DFT results

With r2SCAN, we obtain for HfZrCoNi (space group Amm2) (+2% (001) biaxial strain) a volume per atom of 16.2 Å^3/atom.
Calculations on Er$_2$PdAg (space group P4/mmm) with r2SCAN yield a volume per atom of 22.0 Å^3/atom.
With PET-MAD-S 1.6 (machine-learned potential), we obtain for B4N3P (space group Cm) (-0.5% biaxial strain in the (001) plane) a volume per atom of 7.2 Å^3/atom.
With SevenNet-l3i5 (machine-learned potential), we obtain for Hf$_2$TiZr$_6$Ag$_3$ (space group Cmmm) (+3% (001) biaxial strain) a volume per atom of 21.4 Å^3/atom.
With PET-MAD-S 1.6+D3(BJ) (machine-learned potential), we obtain for Fr4ZnSb2 (space group R-3m) a volume per atom of 53.3 Å^3/atom.
Calculations on CaPb2SnTe4 (space group P4/mmm) (-2.4% biaxial strain in the (001) plane) with TPSS yield a volume per atom of 32.5 Å^3/atom.
Calculations on SrOs$_2$O$_6$ (space group P$\bar{3}$1m) with HSE12 yield a volume per atom of 13.8 Å^3/atom.
Calculations on molybdenum diphosphide (space group C2/m) (-3% (001) biaxial strain) with r²SCAN+D3(BJ) yield a volume per atom of 13.8 Å^3/atom.
With HSEsol, we obtain for SrPdF$_6$ (space group Fm$\bar{3}$m) (+2% (001) biaxial strain) a volume per atom of 20.0 Å^3/atom.
With HSE06, we obtain for L1₂-ordered Pt$_3$Ag (-0.8% [001] uniaxial strain) a volume per atom of 15.5 Å^3/atom. Experimentally, unstrained Pt3Ag (Pm-3m) has a volume of 14.83 Å³/atom (diffraction).
Calculations on LaPdGe2Si (space group I4mm) (+2% biaxial strain in the (100) plane) with LDA yield a volume per atom of 19.1 Å^3/atom.
Calculations on Ti2ZrAl5 (space group I4/mmm) with LDA yield a volume per atom of 15.9 Å^3/atom.
Calculations on hexagonal zinc telluride (space group P6$_3$mc) (+4.5% [0001] uniaxial strain) with r2SCAN yield a volume per atom of 29.4 Å^3/atom. Measurements on unstrained ZnTe (P63mc) find a volume of 27.59 Å³/atom (diffraction).
With rMS-RPBEl, we obtain for MgSc$_4$Zr (space group P4/mmm) a volume per atom of 24.7 Å^3/atom.
With r2SCAN, we obtain for InGaN$_2$ (space group P$\bar{4}$m2) (+1% (100) biaxial strain) a volume per atom of 13.6 Å^3/atom.
With r2SCAN, we obtain for Sc2ZnAl3 (space group R-3m) (+0.75% biaxial strain in the (0001) plane) a volume per atom of 17.8 Å^3/atom.
With PET-OMat-S (machine-learned potential), we obtain for Ta2Mo3 (space group R-3m) a volume per atom of 16.7 Å^3/atom.
Calculations on delafossite silver indium oxide (space group R$\bar{3}$m) (+2.4% [1$\bar{1}$00] uniaxial strain) with HSE06 yield a volume per atom of 15.0 Å^3/atom. When unstrained AgInO2 (R-3m) is measured, the volume is 14.63 Å³/atom (diffraction).
With SevenNet-l3i5 (machine-learned potential), we obtain for SrIr$_2$Zn (space group R$\bar{3}$m) a volume per atom of 22.6 Å^3/atom.
Calculations on In$_2$Al$_2$N$_3$P (space group Cm) (+0.5% [001] uniaxial strain) with HSE06 yield a volume per atom of 15.0 Å^3/atom.
With r2SCAN, we obtain for LaAu$_2$ZnGa (space group F222) a volume per atom of 21.0 Å^3/atom.
With BLYP, we obtain for GaAl2As3 (space group P3m1) a volume per atom of 25.0 Å^3/atom.
Calculations on CsLiCu$_2$Br$_4$ (space group I222) (+1% [100] uniaxial strain) with vdW-DF3-opt1 yield a volume per atom of 29.8 Å^3/atom.
Calculations on Na$_3$BiSe$_4$ (space group I$\bar{4}$2m) with PBEsol yield a volume per atom of 33.3 Å^3/atom.